Calculated properties

r²SCAN predicts that triclinic Cl5 Co1 F1 Sn1 in P1 (at 2 gigapascals) has a maximum local spin moment of 2.597 μ_B.
r²SCAN predicts that orthorhombic O4 Pb3 in Pbam (-1.5% biaxial strain parallel to (100)) has a mean atomic volume of 16.7 A^3/atom. Measurements on unstrained O4 Pb3 (P42/mbc) find a volume of 18.20 Å³/atom (293 K, diffraction).
LDA gives YCuMnGe2 in I-4m2 (+1.5% uniaxial strain along [110]) a magnetic moment of 0.56 Bohr magnetons per atom.
r²SCAN predicts that tetragonal Cu1 Mg1 Pd2 in P4/mmm has a mean atomic volume of 14.2 A^3/atom.
WC predicts that Ta3Zn in Pm-3n has a mean atomic volume of 16.7 A^3/atom.
r²SCAN gives trigonal Al2 B1 P3 in P3m1 (uniaxial strain ∥ [0001]: +3%) an average transverse strain of -0.616 %.
GGA-PBEsol gives tetragonal Bi1 Na3 Se4 in I-42m (remark: doubtful) an average ε_∞ of 5.739 and a long-wavelength index of refraction (isotropic average) of 2.396.
PBEsol on HSE06 bands with spin–orbit coupling gives GaAl3N4 in P-43m (-1.5% biaxial strain in the (111) plane) a direction-averaged μ_e at room temperature of 463.4 cm²/Vs, a directionally averaged electron mobility in the plane of the applied strain at room temperature of 445.4 cm²/Vs, a mobility of electrons along the normal to the strained plane at room temperature of 499.4 cm²/Vs and a hole mobility at room temperature averaged over directions in the strained plane of 51.94 cm²/Vs. Experiment gives Al0.75Ga0.25N (alloy, P63mc) an electron mobility of 26 cm²/(V s) (film, doped, 5.6e+18 carriers per cm³, 295 K, Hall mobility, Hall effect).